Comparing methods with experiment: lattice constant c

### YbFe4Ge2 (P42/mnm)
| source | value | notes |
|---|---|---|
| DFT (PBEsol) | 3.776 Å | calculated |
| lab | 3.876 Å | diffraction |

### O3-NaTiO2
| source | value | notes |
|---|---|---|
| DFT (PBE) | 16.61 Å | calculated |
| DFT (PBEsol) | 16.46 Å | calculated |
| r2SCAN meta-GGA | 16.36 Å | calculated |
| lab | 16.26 Å | powder XRD |

### ErNi10Si2 (P4/nmm)
| source | value | notes |
|---|---|---|
| DFT (PBE) | 4.659 Å | calculated |
| lab | 4.656 Å | diffraction |

### KLuS2 (R-3m)
| source | value | notes |
|---|---|---|
| DFT (PBE) | 22.07 Å | calculated |
| r2SCAN meta-GGA | 21.91 Å | calculated |
| DFT (PBEsol) | 21.73 Å | calculated |
| lab | 21.79 Å | - |

### Ho2O2Se (P-3m1)
| source | value | notes |
|---|---|---|
| DFT (PBEsol) | 6.766 Å | calculated |
| lab | 6.762 Å | single crystal, 100 K, single-crystal X-ray diffraction |
| lab | 6.766 Å | diffraction |

### rhombohedral CsGeBr3 (R3m)
| source | value | notes |
|---|---|---|
| PBE0 | 10.36 Å | calculated |
| HSE06 hybrid DFT | 10.25 Å | calculated |
| r2SCAN+rVV10 | 9.849 Å | calculated |
| DFT-LDA | 9.328 Å | calculated |
| r2SCAN meta-GGA | 10.09 Å | calculated |
| lab | 9.998 Å | powder X-ray diffraction |
| lab | 9.976 Å | powder X-ray diffraction |

### KNdS2 (R-3m)
| source | value | notes |
|---|---|---|
| DFT (PBEsol) | 21.66 Å | calculated |
| lab | 21.83 Å | α-NaFeO2 type, X-ray diffraction |
| lab | 21.9 Å | single crystal, single-crystal X-ray diffraction |

### YRh2Si2 (I4/mmm)
| source | value | notes |
|---|---|---|
| DFT (PBEsol) | 9.917 Å | calculated |
| r2SCAN meta-GGA | 9.948 Å | calculated |
| lab | 9.897 Å | powder, X-ray diffraction |